Experimentally, K2Si4O9 (P-1) has a formation enthalpy of -4315.8 kJ/mol (triclinic, 298 K). r²SCAN predicts that K$_2$Si$_4$O$_9$ (space group P-1, #2) has an E$_f$ of -2.9 eV atom⁻¹.
r²SCAN gives CoNiO$_3$ (space group R-3, #148) an E$_f$ of -1.2 eV atom⁻¹.
HSE gives SnGaCuS$_4$ (space group I-4, #82) an E$_f$ of -0.6 eV atom⁻¹.
r2SCAN+rVV10 gives chalcopyrite AlCuSe$_2$ an E$_f$ of -0.7 eV atom⁻¹.
r2SCAN+U predicts that AuTaO4 (space group P-1) has an E$_f$ of -1.9 eV atom⁻¹.
r²SCAN gives Zr3AlC4 (space group Pm-3m) an E$_f$ of -0.5 eV atom⁻¹.
r2SCAN+rVV10 predicts that BiZrO4 (space group P-1) has an E$_f$ of -2.4 eV atom⁻¹.
r2SCAN+rVV10 gives RbBiO2 (space group C2/c) an E$_f$ of -1.5 eV atom⁻¹.
r2SCAN+rVV10 gives Mg$_2$SrAs$_2$ (space group P-3m1, #164) an E$_f$ of -1.2 eV atom⁻¹.
r2SCAN+rVV10 predicts that mullite-type Al$_4$Bi$_2$O$_9$ has an E$_f$ of -2.7 eV atom⁻¹.
r2SCANh gives γ-Ca$_2$GeO$_4$ an E$_f$ of -2.8 eV atom⁻¹.
Measurements on HfO2 (P21/c) find a formation enthalpy of -1145 kJ/mol, or -3.955 eV/atom (298 K, Barin thermochemical tables). r²SCAN predicts that HfO$_2$ (space group Pbcn, #60) has an E$_f$ of -3.8 eV atom⁻¹.
r²SCAN gives RhNi$_2$Mo (space group Pmm2, #25) an E$_f$ of -0.1 eV atom⁻¹.
revTPSS gives Co$_3$Fe$_2$Mn (space group P4/mmm, #123) an E$_f$ of -0.1 eV atom⁻¹.
r²SCAN gives Mg2InN (space group P-3m1) an E$_f$ of -0.5 eV atom⁻¹.
r²SCAN predicts that ZrTi2PdO (space group Cmcm) has an E$_f$ of -1.4 eV atom⁻¹.
r2SCAN+rVV10 predicts that BeSiP$_2$ (space group I-42d, #122) has an E$_f$ of -0.5 eV atom⁻¹.
r2SCAN+U gives Ti$_5$Ni$_3$Li$_4$O$_{16}$ (space group P2/m, #10) an E$_f$ of -2.5 eV atom⁻¹.
r²SCAN gives Sn$_2$MgO$_3$ (space group Cmcm, #63) an E$_f$ of -1.8 eV atom⁻¹.
r2SCAN+rVV10 predicts that Bi$_8$Se$_3$ (space group R-3m, #166) has an E$_f$ of -0.2 eV atom⁻¹.
r²SCAN predicts that MgLu$_2$Te$_4$ (space group Fd-3m, #227) has an E$_f$ of -1.4 eV atom⁻¹.
In experiments on CrO2 (TiO2 type), the formation enthalpy is -598 kJ/mol. r2SCAN+U predicts that CrO$_2$ (space group Pnma, #62) has an E$_f$ of -2.0 eV atom⁻¹.
r2SCAN+rVV10 predicts that zircon-type ScAsO$_4$ has an E$_f$ of -2.5 eV atom⁻¹.
r2SCAN+D4 gives ZnAlF$_5$·2H$_2$O (space group Imma, #74) an E$_f$ of -2.3 eV atom⁻¹.